{"formula": "hexagonal NaCuTe", "sg": "P63/mmc, #194", "xc": "DFT-HSE06", "calculated band-gap energy [eV]": 1.69}
{"formula": "L12 LuPt3", "sg": "Pm-3m", "xc": "DFT-r2SCAN", "total magnetic moment per atom [μB/atom]": 0.00}
{"formula": "monoclinic KInSn2S6", "sg": "C2/m, #12", "xc": "r2SCAN+rVV10", "remark": "the crystal is unstable", "exothermicity of the O2 uptake reaction [eV per molecule]": 4.65}
{"formula": "orthorhombic Lu3GaO6", "sg": "Cmc21, #36", "case": "gap: HSE06, wavelength: 589, thickness: 500", "xc": "r2SCAN with independent particles and HSE06's gap, at long wavelengths", "independent-particle refractive index in the long-wavelength limit": 1.94, "Δn(ω→0) in the IPA": 0.034}
{"formula": "tetragonal KAgSe", "sg": "P4/nmm, #129", "xc": "vdW-DF-cx", "V/N [Å3/atom]": 25.3, "measured": "volume = 25.84 Å³/atom (diffraction)"}
{"formula": "α-strontium cyanamide", "sg": "Pnma, #62", "xc": "DFT-HSE06", "calculated Eg^dir [eV]": 5.56}
{"formula": "triclinic selenium oxybromide", "sg": "P-1, #2", "xc": "DFT-HSE06", "calculated band-gap energy [eV]": 3.06}
{"formula": "trigonal MnCoSb2", "sg": "P-3m1, #164", "xc": "DFT-PBE", "E_f [eV per atom]": -0.08}
{"formula": "Co2IrGa2", "sg": "P2/m", "xc": "DFT (LDA)", "density ρ [g cm⁻³]": 12.51, "density of states at the Fermi energy [per eV per atom]": 0.64}
{"formula": "tetragonal Mn4SnSe2", "sg": "I4/mmm, #139", "xc": "DFT-r2SCAN", "E_f [eV per atom]": -0.46}
{"formula": "orthorhombic NaPd4P2", "sg": "Cmmm, #65", "xc": "DFT-PBEsol", "V/N [Å3/atom]": 15.4}
{"formula": "tetragonal MgZrGe", "sg": "P4/nmm, #129", "xc": "DFT-r2SCAN", "calculated band-gap energy [eV]": 0.00}
{"formula": "RbSbS2", "sg": "R-3m", "xc": "DFT-r2SCAN", "E_f [eV per atom]": -0.76}
{"formula": "orthorhombic Ta3B8", "sg": "Cmmm, #65", "xc": "DFT-r2SCAN", "density ρ [g cm⁻³]": 9.93, "cohesive energy Ec [eV per atom]": 7.30, "density of states at the Fermi energy [per eV per atom]": 0.17}
{"formula": "triclinic lithium ferrite", "sg": "P1, #1", "xc": "DFT-r2SCAN", "max. atomic moment [Bohr magnetons]": 3.53, "saturation magnetic polarisation Js [T]": 0.00, "ferromagnetic stabilization energy relative to the lowest competing magnetic order [meV per magnetic atom]": -446, "measured": "LiFe5O8 (P4332): saturation magnetisation = 0.39 T (saturation)"}
{"formula": "Ni2AlSi", "sg": "Fm-3m", "xc": "DFT-r2SCAN", "density ρ [g cm⁻³]": 6.42, "cohesive energy Ec [eV per atom]": 4.93, "density of states at the Fermi energy [per eV per atom]": 0.28}
{"formula": "orthorhombic potassium tritelluride", "sg": "Pnma, #62", "xc": "DFT-HSE06", "calculated Eg^dir [eV]": 1.52}
{"formula": "tetragonal palladium(II) chloride", "sg": "I4/m, #87", "xc": "DFT-PBE", "density ρ [g cm⁻³]": 3.07, "decomposition energy (negative if stable) [meV per atom]": 4, "cohesive energy Ec [eV per atom]": 2.73, "measured": "PdCl2 (phase not stated): cohesive energy = 2.83 eV per atom (heats of formation); PdCl2 (rhombic, Pnnm): density = 4 g/cm³"}
{"formula": "rhombohedral NiMnTc2O6", "sg": "R3, #146", "xc": "DFT-r2SCAN", "max. atomic moment [Bohr magnetons]": 3.89, "saturation magnetic polarisation Js [T]": 0.11, "ferromagnetic stabilization energy relative to the lowest competing magnetic order [meV per magnetic atom]": -228}
{"formula": "cubic Sr2Pb", "sg": "Fm-3m, #225", "xc": "r2SCAN+rVV10", "density ρ [g cm⁻³]": 4.93, "cohesive energy Ec [eV per atom]": 3.01}
{"formula": "monoclinic ZrO2", "sg": "P21/c", "xc": "r2SCANh", "calculated Eg^dir [eV]": 5.09, "density ρ [g cm⁻³]": 5.82, "decomposition energy (negative if stable) [meV per atom]": -370, "measured": "smallest direct gap = 5.3 eV (monoclinic, electron energy loss spectroscopy), density = 5.68 g/cm³ (α)"}
{"formula": "trigonal Ba2AlRuO6", "sg": "P-3m1, #164", "xc": "DFT-r2SCAN", "calculated band-gap energy [eV]": 1.32}
{"formula": "V2Cr2Si3B2", "sg": "Cmmm", "xc": "DFT-PBE", "density ρ [g cm⁻³]": 5.34, "decomposition energy (negative if stable) [meV per atom]": 231, "cohesive energy Ec [eV per atom]": 5.37, "density of states at the Fermi energy [per eV per atom]": 0.67}
{"formula": "GaAl3Te6", "sg": "P1", "xc": "DFT-r2SCAN", "E_f [eV per atom]": -0.51}
{"formula": "rhombohedral K4HgP2", "sg": "R-3m, #166", "xc": "r2SCAN+rVV10", "V/N [Å3/atom]": 35.0, "measured": "volume = 35.78 Å³/atom (diffraction)"}
{"formula": "Y2Co9Ni6Cu2", "sg": "C2/m", "xc": "DFT-r2SCAN", "total magnetic moment per atom [μB/atom]": 0.95}
{"formula": "Co2FeCl6", "sg": "Pnnm", "xc": "r2SCAN+U+rVV10", "density ρ [g cm⁻³]": 3.54, "decomposition energy (negative if stable) [meV per atom]": 31}
{"formula": "trigonal AgMnTiBr6", "sg": "P312, #149", "xc": "r2SCAN+U+rVV10", "V/N [Å3/atom]": 26.8}
{"formula": "orthorhombic dicalcium plumbide", "sg": "Pnma, #62", "xc": "DFT-HSE06", "calculated band-gap energy [eV]": 0.36, "measured": "band gap = 0.46 eV (temperature dependence of resistivity)"}
{"formula": "orthorhombic MnRhZn", "sg": "Imm2, #44", "xc": "DFT-r2SCAN", "E_f [eV per atom]": -0.41}
{"formula": "triclinic NaH2BCO5", "sg": "P-1, #2", "xc": "r2SCAN+rVV10", "calculated band-gap energy [eV]": 5.92}
{"formula": "cubic AcPtSb", "sg": "F-43m, #216", "xc": "r2SCAN+rVV10", "total magnetic moment per atom [μB/atom]": 0.00}